r2SCAN run on BaSbO3 (space group Fm-3m) finished: magnetic moment per atom = 0.0 μ_B/atom
Boltzmann equation in PET-MAD, on a structure that the potential relaxed and DFT didn't run on NaMg2BiTe (space group P3m1), temperature: 300 finished: wave-like tunneling fraction of κ_L at 300 K from the Boltzmann transport equation with a machine learning potential = 4 %, Γ_4ph/Γ_total of heat-carrying modes (300 K, BTE, ML potential) = 15 %, phonon mean free path at 50% cumulative lattice thermal conductivity at 300 K (BTE, machine-learning potential) = 19.7 nm
r2SCAN run on CsZn4Sb3 (space group R-3m) finished: mean atomic volume = 28 Å³/atom
a learned potential, quasi-harmonic to first order, on a structure that the potential relaxed and DFT didn't run on Zr3Ti2Sn4 (space group P63/mcm) finished: α_c (300 K, MLIP) = 9.7 ×10⁻⁶ K⁻¹
r²SCAN+rVV10 run on Cd2As3I (space group C2/c) finished: electron band mass = 0.29 m_0
r2SCAN run on HoCu2In (space group Fm-3m) (remark: 4f levels left out) finished: calculated electronic band gap = 0.0 eV
r²SCAN+rVV10 run on Y2O2(C4O4) (space group C2/m) finished: volumetric mass density = 3.39 g cm⁻³, energy above the convex hull of competing phases = 395 meV/atom, E_coh = 6.61 eV atom⁻¹
a learned potential, quasi-harmonic to first order, on a structure that the potential relaxed and DFT didn't run on Cu3Sn (space group Pmmn) finished: average linear thermal expansion coefficient at 300 K (machine-learning potential) = 18.2 ×10⁻⁶ K⁻¹, thermodynamic Grüneisen parameter at 300 K computed with a machine-learned interatomic potential = 2.34, α_V K_T (300 K, ML potential) = 6.65 MPa/K, lattice thermal expansion coefficient (1/a)(da/dT) at 300 K with an ML potential = 16.3 ×10⁻⁶ K⁻¹, linear thermal expansion coefficient along the b axis at 300 K from a machine-learned potential = 22.0 ×10⁻⁶ K⁻¹, α_c (300 K, MLIP) = 16.3 ×10⁻⁶ K⁻¹ [observed: linear thermal expansion coefficient 19 10⁻⁶/K (orthorhombic Cu3Ti type), linear thermal expansion coefficient 19 10⁻⁶/K (polycrystal, 293 K, push-rod dilatometry from -50 to 200 C)]
r²SCAN+rVV10 run on Sr2PBr (space group R-3m) finished: magnetic moment per atom = 0.0 μ_B/atom
r2SCAN run on PbF4 (space group I4/mmm) finished: formation energy from the elements = -2.0 eV atom⁻¹ [observed: formation enthalpy -225.1 kcal/mol, or -1.952 eV/atom (single crystal, 298 K)]
anisotropic Eliashberg theory in PBEsol run on Zr3Ru (space group P4/mmm) finished: superconducting transition temperature from anisotropic Eliashberg theory = 1.9 K
r²SCAN+rVV10 run on CaSiBr (space group P-3m1) finished: volumetric mass density = 3.16 g cm⁻³, energy above the convex hull of competing phases = 53 meV/atom, E_coh = 4.16 eV atom⁻¹, density of states at the Fermi level = 0.07 per eV per atom